Simulation summary

Calculations on Ni2Ge3O8 (C2/m) with r2SCAN+rVV10 yield a net magnetic moment of 0.31 μB per atom.
With optB86b-vdW, we obtain for Sr4MnPdO6 (C2/m) a net magnetic moment of 0.32 μB per atom.
Calculations on epsilon-Co3N (-2.25% biaxial strain parallel to (11-20)) with DFT-HSE06 (remark: doubtful: the cell isn't fully relaxed) yield a net magnetic moment of 1.62 μB per atom.
Calculations on MnFeAgAl3 (I4/mmm) with N12 yield a net magnetic moment of 0.33 μB per atom.
Calculations on Cs2MoF5 (P4/mmm) (-1.5% biaxial strain parallel to (001)) with r2SCAN+D3(BJ)-ATM (remark: not the ground state) yield a net magnetic moment of 0.38 μB per atom.
Calculations on ScMnNiPt (F-43m) (same cell size and shape as ScMnRhPt) with DFT-PBEsol yield a net magnetic moment of 1.12 μB per atom.
With DFT-r2SCAN, we obtain for TaGaCo2 (I4/mmm) a net magnetic moment of 0.50 μB per atom.
With DFT (LDA), we obtain for CoPtH6 (R-3) a net magnetic moment of 0.09 μB per atom.
With PBEsol+SOC, we obtain for CoPd3 (P4/mmm) (under biaxial strain of +2% in the (001) plane, other dimensions fixed) a net magnetic moment of 0.73 μB per atom. In the lab, unstrained CoPd3 (phase not stated) shows a saturation moment per atom of 0.84 μB.
With DFT-PBEsol, we obtain for Ni8Sn (I4/mmm) (+1.5% biaxial strain in the (001) plane) a net magnetic moment of 0.27 μB per atom.
With DFT-HSE06, we obtain for CdNiC2O6 (R-3) (-1% biaxial strain in the (0001) plane) a net magnetic moment of 0.20 μB per atom.
With mTASK, we obtain for CuF3 (C2/m) (-2.4% biaxial strain parallel to (001)) a net magnetic moment of 0.50 μB per atom.
With r2SCAN+rVV10, we obtain for TiAu2 (P2/m) a net magnetic moment of 0.50 μB per atom.
With DFT-r2SCAN, we obtain for Fe4PtNi (Cmmm) a net magnetic moment of 2.10 μB per atom.
With optPBE-vdW, we obtain for CoNiCu4 (P4/mmm) a net magnetic moment of 0.27 μB per atom.
Calculations on Ba3CaFe2Se9 (P3m1) with PBEsol+SOC (remark: not the ground state) yield a net magnetic moment of 0.00 μB per atom.
Calculations on Zr2Co2Au (Immm) with r2SCAN+SOC yield a net magnetic moment of 0.15 μB per atom.
Calculations on full-Heusler MnCo2Ge (pressure: 2.5 GPa) with optB88-vdW+SOC yield a net magnetic moment of 1.25 μB per atom. As measured, MnCo2Ge (Fm-3m) at ambient pressure has a saturation moment per atom of 1.278 μB (saturation magnetisation).
Calculations on NiP2O6 (C2/m) (same cell size and shape as NiV2O6) with vdW-DF yield a net magnetic moment of 0.22 μB per atom.
With r2SCAN+rVV10, we obtain for Sr2MnTeO6 (I4/m) (remark: not the ground state) a net magnetic moment of 0.50 μB per atom.
Calculations on VTiTaO6 (P42nm) with LC-ωPBE yield a net magnetic moment of 0.22 μB per atom.
Calculations on CoRh3O8 (R-3m) with r2SCAN+D3(BJ) yield a net magnetic moment of 0.17 μB per atom.
Calculations on Ta2CrFe (P4/mmm) with BEEF-vdW yield a net magnetic moment of 0.07 μB per atom.
With OFR2, we obtain for FePt2Ni (P4/mmm) (under uniaxial strain of -0.75% in the [001] direction) a net magnetic moment of 1.19 μB per atom.
Calculations on Sr4Mn4SnGe3 (I4mm) with DFT-PBEsol (remark: not the ground state) yield a net magnetic moment of 1.15 μB per atom.
Calculations on 1T-VSe2 (P-3m1) with r2SCAN+D3(BJ) yield a net magnetic moment of 0.36 μB per atom.
With HISS, we obtain for CoNi7 (Fm-3m) a net magnetic moment of 1.02 μB per atom.
With DFT-PBEsol, we obtain for Mn3Ge (I4/mmm) (+1% biaxial strain parallel to (100)) (remark: not the ground state) a net magnetic moment of 1.17 μB per atom. Experiment gives unstrained Mn3Ge (D0_22, I4/mmm) a saturation moment per atom of 0.23 μB (298 K, composition Mn3.4Ge).
Calculations on L10 CoPt (P4/mmm) with DFT-r2SCAN yield a net magnetic moment of 1.23 μB per atom. Experimentally, it has a net moment of 1.2 μB/atom.
With DFT-r2SCAN, we obtain for MnCo2InGa2 (I4/mmm) (remark: doubtful) a net magnetic moment of 0.34 μB per atom.
With WC, we obtain for Pt7Ni (Fm-3m) (under biaxial strain of +2% in the (001) plane, other dimensions fixed) (remark: doubtful) a net magnetic moment of 0.28 μB per atom.
Calculations on Ta3CrRu4 (Im-3m) (on the lattice of V3CrRu4) with WC yield a net magnetic moment of 0.44 μB per atom.